zincblende BP, substitutional Te on the B site (Te<sub>B</sub>), 1/27 substitution; WC (remark: doubtful: it includes the strain energy of another functional's geometry); substitution energy E<sub>sub</sub>: 7.20 eV
triclinic Sn<sub>4</sub>Si<sub>4</sub>CGe<sub>7</sub> (P1), substitutional Sb on the Si site (Sb<sub>Si</sub>) (site 4 of 4), 1/8 substitution; BEEF-vdW (remark: doubtful: it includes the strain energy of another functional's geometry); substitution energy E<sub>sub</sub>: 0.57 eV
rhombohedral Lu<sub>2</sub>PbCl<sub>2</sub> (R-3m), freestanding sheet, 2 ML; HSE03 (remark: doubtful: the gap is so narrow that the bands may be crossed or inverted); theoretical bandgap energy: 0.08 eV
CaCoTeO5 (C2/c); DFT-PBEsol; heat of formation: -1.55 eV atom⁻¹
rhombohedral Sr<sub>2</sub>AuAl (R3m); MS0 (remark: doubtful: it includes the strain energy of another functional's geometry); heat of formation: -0.54 eV atom⁻¹
monoclinic YSc<sub>2</sub>In<sub>3</sub>Te<sub>6</sub> (C2/m); DFT-r2SCAN; avg. distance from Sc to its 6 NNs: 2.973 Å
tetragonal Ta<sub>3</sub>MoW<sub>2</sub>Al<sub>2</sub> (I4mm); MACE-MPA-0 (machine-learned potential); polycrystalline shear wave velocity: 2.361 km s⁻¹; Debye temperature (elastic): 310.8 K
rhombohedral NaBS<sub>2</sub> (R-3c), substitutional As on the S site (As<sub>S</sub>) (2-fold site), 1/24 substitution; TASK; total spin moment per cell: 0.996 Bohr magnetons; maximum local spin moment: 0.372 Bohr magnetons
MgPb6S7 (P-1), neutral Li interstitial, 28-atom cell, from the pure elements; AM05 (remark: doubtful: it includes the strain energy of another functional's geometry); energy of formation: -0.25 eV
monoclinic ScCuSeS (Cm); MACE-MPA-0 (machine-learned potential); atomic volume: 19.7 A^3/atom
ZrTiN2 (P-3m1), neutral N vacancy (next to 3 Ti and 3 Zr), 32-atom cell; DFT-r2SCAN; density of states N(E) averaged over approximately E<sub>F</sub> ± 0.4 eV: 0.376 states/eV per atom
monoclinic Rh<sub>3</sub>Pt<sub>7</sub>(100) slab (C2/m), thickness t = 13.7 Å; r²SCAN+SOC; density of states N(E) averaged over approximately E<sub>F</sub> ± 0.2 eV: 1.621 states/eV per atom
Mg2YCu9 (C2/m); r²SCAN+SOC; density of states N(E) averaged over approximately E<sub>F</sub> ± 0.4 eV: 0.407 states/eV per atom
tetragonal Hf<sub>2</sub>Cu<sub>2</sub>Ga (P4/mbm), neutral Cu vacancy (V<sub>Cu</sub>), 30 atoms per supercell; DFT-PBEsol; density of states N(E) averaged over approximately E<sub>F</sub> ± 0.4 eV: 0.661 states/eV per atom
orthorhombic ordered Mg<sub>0.5</sub>Hg<sub>0.5</sub>S (Pmc2<sub>1</sub>), neutral S vacancy (V<sub>S</sub>) (site 2 of 2), 32 atoms per supercell; DFT-r2SCAN; average nearest-neighbor outward relaxation at the defect site: -0.237 Å; maximum displacement of a host atom from its unrelaxed position: 0.801 Å
orthorhombic NiB<sub>4</sub>O<sub>7</sub> (Cmcm); DFT-r2SCAN; maximum local spin moment: 1.704 Bohr magnetons
hexagonal Cu<sub>3</sub>Sn<sub>2</sub>Bi (P6<sub>3</sub>/mmc); DFT-PBEsol; incompressibility: 88 GPa
β-PbO2 (P42/mnm), (110) surface, 10.6 Å film; DFT-r2SCAN; E<sub>surf</sub>: 0.85 J/m2
trigonal SnNi<sub>2</sub>Se<sub>3</sub> (P-3m1); MACE-MPA-0 (machine-learned potential); elastic stiffness c44: 29.36 GPa; ν (Hill average): 0.303; polycrystalline longitudinal elastic wave velocity v<sub>l</sub>: 3.570 km s⁻¹; polycrystalline shear wave velocity: 1.899 km s⁻¹; Debye temperature (elastic): 234.9 K
UFe8Al4 (C2/m), neutral U-on-Fe antisite (site 2 of 2), 26-atom cell, from the pure elements; PET-OMat-S (machine-learned potential); energy of formation: -0.92 eV
Au8Cu (I4/mmm), (001) surface, 5.9 Å film; EAM (force field); E<sub>surf</sub>: 1.27 J/m2
orthorhombic Ni<sub>3</sub>Sn (Pmmn); DFT-PBEsol; heat of formation: -0.23 eV atom⁻¹ [experiment: Ni3Sn (P63/mmc): formation enthalpy -93.8 kJ/mol]
tetragonal ordered BaMg<sub>0.5</sub>Cd<sub>0.5</sub> (P4/mmm); BEEF-vdW; heat of formation: -0.22 eV atom⁻¹
tetragonal ScZr<sub>3</sub>Sn<sub>2</sub> (P-4m2), substitutional Si on the Sn site (Si<sub>Sn</sub>), 1/8 substitution; r²SCAN+SOC; substitution energy E<sub>sub</sub>: -0.38 eV